Computed values

r²SCAN+D3(BJ)-ATM gives YPt2Si2 (space group I4/mmm) (remark: doubtful: it includes the strain energy of another functional's geometry) a heat of formation of -1.12 eV/atom.
GGA-PBEsol predicts that CdNi2Si (space group P63/mmc) has a heat of formation of -0.30 eV/atom.
Experimentally, CsPbI3 (Pnma) has a formation enthalpy of -538.9 kJ/mol, or -1.117 eV/atom (solution calorimetry in DMSO). r²SCAN gives α-CsPbI3 (space group Pm-3m) a heat of formation of -1.31 eV/atom.
PET-OMat-S (machine-learned potential) predicts that Cr2WHfN4 (space group P3m1) has a heat of formation of -0.66 eV/atom.
PBE+D4 predicts that B4N3P (space group Pmm2) (remark: doubtful: it includes the strain energy of another functional's geometry) has a heat of formation of -0.52 eV/atom.
MS2 gives HfZr2VN4 (space group Pmm2) (remark: doubtful: it includes the strain energy of another functional's geometry) a heat of formation of -1.62 eV/atom.
GGA-PBE gives Sc2InAlN4 (space group Cm) a heat of formation of -1.05 eV/atom.
When AlN (P63mc) is measured, the formation enthalpy is -1.66 eV/atom (298 K). RPBE predicts that aluminium nitride (space group P6_3/mmc) (initial structure: NiAs type) has a heat of formation of -1.08 eV/atom.